Calculated properties

We ran PBEsol on Cs2Li2ZrSe4 [C222] and found that its wavenumber of the lowest-lying optical phonon at the Brillouin zone centre (negative if imaginary) is 27.35 cm^-1.
When nickelic oxide [Ia-3] is calculated with r²SCAN, the wavenumber of the lowest-lying optical phonon at the Brillouin zone centre (negative if imaginary) is 148.8 cm^-1.
When AgNaTa2O6 [Amm2] is calculated with SevenNet-0 (machine-learned potential), the wavenumber of the lowest-lying optical phonon at the Brillouin zone centre (negative if imaginary) is -35.83 cm^-1.
When Ru4Pt [Immm] is calculated with PET-OMat-S (machine-learned potential), the wavenumber of the lowest-lying optical phonon at the Brillouin zone centre (negative if imaginary) is 108.8 cm^-1.
We ran PBEsol+D3(BJ) on strontium digallide [P6/mmm] (+4.5% uniaxial strain along [1-100], other dimensions held) and found that its wavenumber of the lowest-lying optical phonon at the Brillouin zone centre (negative if imaginary) is 70.63 cm^-1.
We ran PBEsol on InB3SbAs3 [P1] and found that its wavenumber of the lowest-lying optical phonon at the Brillouin zone centre (negative if imaginary) is 41.43 cm^-1.
We ran HSE06 on magnesium metagermanate [Pbca] and found that its wavenumber of the lowest-lying optical phonon at the Brillouin zone centre (negative if imaginary) is 59.93 cm^-1.
When Be2Sn2P3As [C2] is calculated with vdW-DF2, the wavenumber of the lowest-lying optical phonon at the Brillouin zone centre (negative if imaginary) is 95.11 cm^-1.
We ran CHGNet 0.3.0 (machine-learned potential) on CoGeF4 [Pmn2_1] (remark: doubtful: it relaxed to a cell whose proportions differ from the given one's by over 8%) and found that its wavenumber of the lowest-lying optical phonon at the Brillouin zone centre (negative if imaginary) is 17.26 cm^-1.
When Co6BGa2 [P-62m] is calculated with PET-OMat-S (machine-learned potential), the wavenumber of the lowest-lying optical phonon at the Brillouin zone centre (negative if imaginary) is 71.02 cm^-1.
We ran PBEsol on BaLaPSe [R3m] and found that its wavenumber of the lowest-lying optical phonon at the Brillouin zone centre (negative if imaginary) is 80.98 cm^-1.
When B6PBi3Sb2 [P3m1] is calculated with PBEsol, the wavenumber of the lowest-lying optical phonon at the Brillouin zone centre (negative if imaginary) is 44.84 cm^-1.
When Sc2ZrAs3 [I4/mmm] is calculated with PET-OMat-S (machine-learned potential), the wavenumber of the lowest-lying optical phonon at the Brillouin zone centre (negative if imaginary) is 84.99 cm^-1.
When SrRhAs [P2_13] is calculated with SevenNet-0 (machine-learned potential), the wavenumber of the lowest-lying optical phonon at the Brillouin zone centre (negative if imaginary) is 32.97 cm^-1.
We ran MACE-MPA-0+D3(BJ) (machine-learned potential) on Cd2AlIn3S8 [R-3m] and found that its wavenumber of the lowest-lying optical phonon at the Brillouin zone centre (negative if imaginary) is 47.53 cm^-1.
When Mg3ZnSe2Te2 [R3m] is calculated with PBEsol, the wavenumber of the lowest-lying optical phonon at the Brillouin zone centre (negative if imaginary) is 35.49 cm^-1.
When Sc2BiS [R-3m] is calculated with LDA, the wavenumber of the lowest-lying optical phonon at the Brillouin zone centre (negative if imaginary) is 135.2 cm^-1.
When Y2Cu2S5 [P4_2/m] is calculated with PBEsol, the wavenumber of the lowest-lying optical phonon at the Brillouin zone centre (negative if imaginary) is 37.27 cm^-1.
We ran PET-OMat-S (machine-learned potential) on Cs2KCoC6N6 [Fm-3m] and found that its wavenumber of the lowest-lying optical phonon at the Brillouin zone centre (negative if imaginary) is -90.35 cm^-1.
When SrCd2As2 [P-3m1] (+1.6% uniaxial strain along [0001]) is calculated with PBEsol+D3, the wavenumber of the lowest-lying optical phonon at the Brillouin zone centre (negative if imaginary) is 58.57 cm^-1.
We ran r²SCAN on L10 NiFe [P4/mmm] (+1.5% uniaxial strain along [110]) and found that its wavenumber of the lowest-lying optical phonon at the Brillouin zone centre (negative if imaginary) is 206.7 cm^-1.
In the lab, Na2SeO4 (Fddd) shows a refractive index of 1.534 (powder, at 589 nm, greatest principal value, grain immersion). When Na2SeO4 [Cmcm] is calculated with PBEsol, the wavenumber of the lowest-lying optical phonon at the Brillouin zone centre (negative if imaginary) is 13.81 cm^-1, the average electronic part of the relative permittivity is 2.539 and the isotropically averaged refractive index n(λ → ∞) is 1.593.
When Ti8Ni [I4/mmm] is calculated with PBEsol, the wavenumber of the lowest-lying optical phonon at the Brillouin zone centre (negative if imaginary) is -87.86 cm^-1.
When TiNi3Au2 [Cmmm] is calculated with PBEsol, the wavenumber of the lowest-lying optical phonon at the Brillouin zone centre (negative if imaginary) is 89.14 cm^-1.
When La3Ni2 [I4/mmm] is calculated with SevenNet-l3i5 (machine-learned potential), the wavenumber of the lowest-lying optical phonon at the Brillouin zone centre (negative if imaginary) is -26.14 cm^-1.
When Cs2ScAlC4O12 [P-1] is calculated with SevenNet-0 (machine-learned potential), the wavenumber of the lowest-lying optical phonon at the Brillouin zone centre (negative if imaginary) is 49.63 cm^-1.
We ran MACE-MPA-0 (machine-learned potential) on Sc4PdAu2Ga [R-3m] and found that its wavenumber of the lowest-lying optical phonon at the Brillouin zone centre (negative if imaginary) is 41.62 cm^-1.
We ran r²SCAN on Rh3Ni5 [I-4m2] (remark: doubtful) and found that its wavenumber of the lowest-lying optical phonon at the Brillouin zone centre (negative if imaginary) is 130.3 cm^-1.
When Ge2SiN4 [Fd-3m] (-0.75% biaxial strain in the (001) plane) is calculated with PBEsol, the wavenumber of the lowest-lying optical phonon at the Brillouin zone centre (negative if imaginary) is 140.7 cm^-1, the average electronic part of the relative permittivity is 6.265 and the isotropically averaged refractive index n(λ → ∞) is 2.503.
We ran MACE-MPA-0 (machine-learned potential) on Ca2Sc3Se6 [C2/m] and found that its wavenumber of the lowest-lying optical phonon at the Brillouin zone centre (negative if imaginary) is 92.23 cm^-1.
When La2AlLuO6 [Pm] is calculated with MACE-MPA-0 (machine-learned potential), the wavenumber of the lowest-lying optical phonon at the Brillouin zone centre (negative if imaginary) is 59.41 cm^-1.
We ran PBEsol on Ag2InGaTe4 [I-42m] and found that its wavenumber of the lowest-lying optical phonon at the Brillouin zone centre (negative if imaginary) is 33.67 cm^-1.